Calculated properties

formula, space group, system, experiment, method, remark, result
Sr4PdSe3, R-3m, -, -, HSE06, -, calculated smallest valence-to-conduction band separation at the same k-point 1.30 eV; calculated E_g (with SOC) 1.18 eV
LuNi, I41/amd, -, "LuNi (Pnma): formation enthalpy -95 kJ/mol, or -0.49 eV per atom (give or take 0.023, by high-temperature direct synthesis calorimetry)", r²SCAN, -, formation energy from the elements -0.44 eV per atom
As4 Cd1 Sn1, "Pnma, no. 62", -, -, r2SCAN+rVV10, -, calculated band gap 0.00 eV
Cs5 F36 In1 Ta6, "P1, no. 1", -, -, r²SCAN, -, self-trapped hole (STH) binding energy 2.17 eV; single-particle level of the hole polaron measured from the VBM 4.12 eV
sulvanite (Cu3VS4), -, "neutral sulfur vacancy defect, under sulfur-rich conditions", -, r²SCAN, -, formation enthalpy 3.64 eV
Mo3 N4 Ta3, "P4mm, no. 99", -, -, r²SCAN, -, shear modulus of elasticity 180 GPa; modulus of elasticity 457 GPa
Au1 Rh2 Te4, "P-1, no. 2", -, -, r2SCAN+rVV10, -, shear modulus of elasticity 32 GPa; modulus of elasticity 87 GPa
LiMgOF, P4/mmm, (110) surface, -, r²SCAN, -, E_vac − E_VBM 4.83 eV
KCu15InGa8Al7Te32, P1, (110) surface, -, r²SCAN, may be polar, surface energy γ 0.34 J m⁻²
La1 O4 Ta1, "P2_1, no. 4", -, La1 O4 Ta1 (Cmc21): volume 13.61 Å³/atom (diffraction), r²SCAN, -, volume per atom 13.7 Å³ per atom
Ba2PbTiO6, Cm, -, -, r²SCAN, -, density 7.29 g/cm3; energy above the convex hull of competing phases 18 meV/atom; cohesive energy E_c 5.51 eV per atom
Ba2 Ge3 Pt1, "P-62m, no. 189", ISPIN = 1, -, r2SCAN+rVV10, -, formation energy from the elements -0.70 eV per atom